Formula  Space group  Method  Calculated minimum direct band gap [eV]  measured
ordered Na0.2Li0.8I  Cmc2_1  r²SCAN+rVV10  4.62  -
AgHgGaSe3  C222_1  r²SCAN  1.02  -
γ-tellurium dioxide  -  HSE  4.46  TeO2 (alpha-TeO2 (paratellurite), P41212): smallest direct gap = 3.79 eV (powder, diffuse reflectance spectroscopy)
Rb2Br3ClF2  P4mm  HSE  3.31  -
boron nitride (BN)  R-3m  HSE  5.36  BN (hexagonal (layered), P63/mmc): smallest direct gap = 6.42 eV (film, 300 K, photocurrent excitation spectroscopy)
NaSrCoH4  I-4m2  HSE  0.77  -
ordered W0.5Mo0.5S2  Pmm2  HSE  2.19  W0.5Mo0.5S2 (alloy, P63/mmc): smallest direct gap = 1.85 eV (photoluminescence)
γ-manganese sulfide  -  HSE  3.99  -
Hg2P3Cl  C2/c  HSE  2.30  -
nitryl hexafluorobromate ((NO2)BrF6)  R-3  HSE  3.96  -
NaMnAs  P4/nmm  HSE  1.83  -
BaMnSbF  P4/nmm  HSE  1.55  -